First-principles data

DFT (PBE) predicts that ordered Na1.25Li0.75O (space group P-43m) has a volume of 12.5 Å³ per atom.
PET-OMat-S (machine-learned potential) gives PdPt3Ge2Si2 (space group Pm) a volume of 16.0 Å³ per atom.
DFT (PBEsol) predicts that AlBSb2 (space group P-4m2) has a volume of 23.3 Å³ per atom.
MACE-MPA-0 (machine-learned potential) gives YAl3N4 (space group P3m1) a volume of 12.4 Å³ per atom.
DFT-LDA predicts that lead bromide (space group Cmce) (remark: doubtful: a label or description may not fit the structure that was computed) has a volume of 33.6 Å³ per atom. In the lab, PbBr2 (Pnma) shows a volume of 30.32 Å³/atom (diffraction).
PBE+D3(BJ) predicts that β-InSe (space group P63/mmc) has a volume of 29.6 Å³ per atom.
PET-OMat-S+D3(BJ) (machine-learned potential) predicts that In8Al4P10SbAs (space group Cm) has a volume of 24.5 Å³ per atom.
MACE-MPA-0 (machine-learned potential) gives CsCl-type ScAl a volume of 19.6 Å³ per atom.